When CaBPO5 (P3121) is measured, the volume is 10.65 Å³/atom (diffraction). Calculations on stillwellite-type calcium borophosphate with SevenNet-l3i5 (machine-learned potential) yield a volume per atom of 11.0 Å³ per atom. With hybrid DFT (HSE06), we obtain for PtRu8 [I4/mmm] a volume per atom of 13.4 Å³ per atom. With DFT (r2SCAN), we obtain for GaTa₂Ge [P6₃/mmc] a volume per atom of 18.0 Å³ per atom. With SG4, we obtain for MoTa₄ [R3̄m] a volume per atom of 17.2 Å³ per atom. When unstrained Cl (Cmce) is measured, the volume is 28.35 Å³/atom (100 K, diffraction). With r²SCAN+D3(BJ), we obtain for chlorine (Cl) [Cmce] (+1.5% uniaxial strain parallel to [100]) a volume per atom of 26.2 Å³ per atom. Calculations on Al₁₀Pt₂WMoNb₂ [Fmm2] (5 GPa) with DFT-PBEsol yield a volume per atom of 14.7 Å³ per atom. Calculations on Al₂WNb₃B₂ [P3m1] with DFT-PBEsol yield a volume per atom of 14.6 Å³ per atom. Calculations on Rh₃YB₂ [P6/mmm] with DFT-PBEsol yield a volume per atom of 12.9 Å³ per atom. As measured, LaFeO3 (Pnma) has a volume of 12.14 Å³/atom (275 K, diffraction). Calculations on lanthanum ferrite (LaFeO₃) [R3̄c] with SOGGA yield a volume per atom of 11.1 Å³ per atom. Calculations on Cu₃Ni₂Ru [Pm] ((010) plane strained biaxially by -1%) with MACE-MPA-0 (machine-learned potential) yield a volume per atom of 11.9 Å³ per atom. With optPBE-vdW, we obtain for NiRu₃W₂ [Cm] ((100) plane strained biaxially by -2.4%) a volume per atom of 14.1 Å³ per atom. Calculations on Ni₂PtRh₂Cu₃ [Cm] with DFT (r2SCAN) yield a volume per atom of 12.5 Å³ per atom. With vdW-DF2, we obtain for In3GaSb4Se4Te8 [Pm] (remark: doubtful: this method may have relaxed the cell to another structure than the given one) a volume per atom of 35.2 Å³ per atom. Calculations on Sr2ZrPtO6 [I4/m] with SevenNet-l3i5+D3(BJ) (machine-learned potential) yield a volume per atom of 13.2 Å³ per atom. As measured, unstrained Np3Se4 (I-43d) has a volume of 24.56 Å³/atom (diffraction). With DFT-PBEsol, we obtain for Np₃Se₄ [I4̄3d] (+2.4% uniaxial strain parallel to [001]) a volume per atom of 22.6 Å³ per atom. In the lab, unstrained Rh3Pu (Pm-3m) shows a volume of 16.11 Å³/atom (diffraction). Calculations on Rh₃Pu [Pm3̄m] ((111) plane strained biaxially by +1.2%) with PET-OMat-S (machine-learned potential) yield a volume per atom of 16.6 Å³ per atom. With r²SCAN+SOC, we obtain for Ga₅InAu₂Sr₂ [C2] a volume per atom of 21.8 Å³ per atom. Calculations on Al₃Ga₃In₂As₈ [P3m1] (P3m1-ordered, unlike-pair fraction 0%) with GFN1-xTB (tight binding) yield a volume per atom of 23.5 Å³ per atom. Calculations on Sn₄Se₃Te [Cmmm] ((010) plane strained biaxially by -1.2%) with mBEEF yield a volume per atom of 27.8 Å³ per atom. Calculations on W6NiGa [Pm-3] with DFT (r2SCAN) yield a volume per atom of 15.0 Å³ per atom. With WC, we obtain for LiHSe [Cc] a volume per atom of 17.7 Å³ per atom. With DFT-PBEsol, we obtain for Bi₆Sn₃Ce₂La [C2/m] a volume per atom of 28.0 Å³ per atom. Calculations on Sn₂AgNi₃Sb [Cm] (16 GPa) with DFT (r2SCAN) yield a volume per atom of 15.5 Å³ per atom. Calculations on TaYN₂O [Fmmm] with MACE-MPA-0 (machine-learned potential) yield a volume per atom of 12.6 Å³ per atom. Calculations on Mg₂Ge₃ [C2/m] with DFT-PBEsol yield a volume per atom of 19.0 Å³ per atom. Calculations on NiCoIr₅Fe₃ [Pm] with DFT-PBEsol yield a volume per atom of 12.4 Å³ per atom. Calculations on BeSe₂ [Pnnm] with optB86b-vdW yield a volume per atom of 17.8 Å³ per atom. Calculations on Zr₅HfS₆ [P6̄2m] with TM yield a volume per atom of 19.5 Å³ per atom. Calculations on AlIn₆P₃As₄ [R3m] (1 GPa) with DFT (r2SCAN) yield a volume per atom of 21.0 Å³ per atom. Calculations on Sc₅SiSeS₃ [Cm] ((010) plane strained biaxially by -3.6%) with DFT-PBEsol yield a volume per atom of 17.0 Å³ per atom. Experiment gives Cu2ZnGeSe4 (I-42m) a volume of 21.73 Å³/atom (diffraction). Calculations on wurtz-stannite copper zinc germanium selenide with PET-OMAD-S (machine-learned potential) yield a volume per atom of 21.4 Å³ per atom. With DFT (r2SCAN), we obtain for Cu3Al5 [C2/m] a volume per atom of 13.9 Å³ per atom.